Cu₂AlBS₄ (space group No. 82) by r2SCAN, at 300 K with vibrations => r2SCAN volume at 300 K including vibrational effects 16.34 Å³ per atom
Nb₂SnC MAX phase by r2SCAN, at 300 K with vibrations => r2SCAN volume at 300 K including vibrational effects 16.05 Å³ per atom
RuIr₂ (space group No. 71) by r2SCAN, at 300 K with vibrations => r2SCAN volume at 300 K including vibrational effects 14.05 Å³ per atom
Ho₂SeS₂ (space group No. 71) by r2SCAN, at 300 K with vibrations => r2SCAN volume at 300 K including vibrational effects 27.23 Å³ per atom
CaRuRhSi₂ (space group No. 119) by r2SCAN, at 300 K with vibrations => r2SCAN volume at 300 K including vibrational effects 16.89 Å³ per atom
tetragonal Pt₂Si by r2SCAN, at 300 K with vibrations => r2SCAN volume at 300 K including vibrational effects 15.58 Å³ per atom [experiment: volume = 15.49 Å³/atom (diffraction)]
zinc-blende CdTe (space group F-43m) by r2SCAN+rVV10, at 300 K with vibrations => r2SCAN volume at 300 K including vibrational effects 34.81 Å³ per atom [experiment: volume = 34.01 Å³/atom (diffraction)]
Ni₈Si (space group No. 139) by r2SCAN, at 300 K with vibrations => r2SCAN volume at 300 K including vibrational effects 10.58 Å³ per atom
α-SnO (space group No. 129) by r2SCAN+rVV10, at 300 K with vibrations => r2SCAN volume at 300 K including vibrational effects 17.48 Å³ per atom [experiment: volume = 17.48 Å³/atom (diffraction)]
ZrPd₂ (space group No. 139) by r2SCAN, at 300 K with vibrations => r2SCAN volume at 300 K including vibrational effects 17.34 Å³ per atom
L12 MnNi₃ by r2SCAN, at 300 K with vibrations => r2SCAN volume at 300 K including vibrational effects 11.31 Å³ per atom [experiment: volume = 11.60 Å³/atom (diffraction)]
Ti₄GeSi₃ (space group No. 11) by r2SCAN, at 300 K with vibrations => r2SCAN volume at 300 K including vibrational effects 15.19 Å³ per atom
Ti₂Ge (space group No. 189) by r2SCAN+rVV10, at 300 K with vibrations => r2SCAN volume at 300 K including vibrational effects 16.26 Å³ per atom
rhombohedral GeSe by r2SCAN+rVV10, at 300 K with vibrations => r2SCAN volume at 300 K including vibrational effects 23.21 Å³ per atom [experiment: GeSe (Pnma): volume = 22.91 Å³/atom (diffraction)]
GaSiP (space group No. 44) by r2SCAN+rVV10, at 300 K with vibrations => r2SCAN volume at 300 K including vibrational effects 20.19 Å³ per atom
LiAgO (space group No. 139) by r2SCAN, at 300 K with vibrations => r2SCAN volume at 300 K including vibrational effects 13.45 Å³ per atom
Sc₃Ni₄Ge₂Si₂ (space group No. 71) by r2SCAN, at 300 K with vibrations => r2SCAN volume at 300 K including vibrational effects 14.60 Å³ per atom
Ba₆Mg₂₃ (space group No. 225) by r2SCAN, at 300 K with vibrations => r2SCAN volume at 300 K including vibrational effects 30.98 Å³ per atom
HfZr₇ (space group No. 71) by r2SCAN, at 300 K with vibrations => r2SCAN volume at 300 K including vibrational effects 23.24 Å³ per atom
LuMoO4 (space group P-1) by r2SCAN, at 300 K with vibrations => r2SCAN volume at 300 K including vibrational effects 12.60 Å³ per atom
Zr8GeSi7 (space group P-1) by r2SCAN, at 300 K with vibrations => r2SCAN volume at 300 K including vibrational effects 17.96 Å³ per atom
Ruddlesden-Popper Ba2ZrO4 (space group I4/mmm) by r2SCAN, at 300 K with vibrations => r2SCAN volume at 300 K including vibrational effects 17.14 Å³ per atom [experiment: volume = 17.16 Å³/atom (diffraction)]
Mg₂NiIn₈ (space group No. 123) by r2SCAN, at 300 K with vibrations => r2SCAN volume at 300 K including vibrational effects 23.40 Å³ per atom
LaLuAl₄ (space group No. 216) by r2SCAN+rVV10, at 300 K with vibrations => r2SCAN volume at 300 K including vibrational effects 20.93 Å³ per atom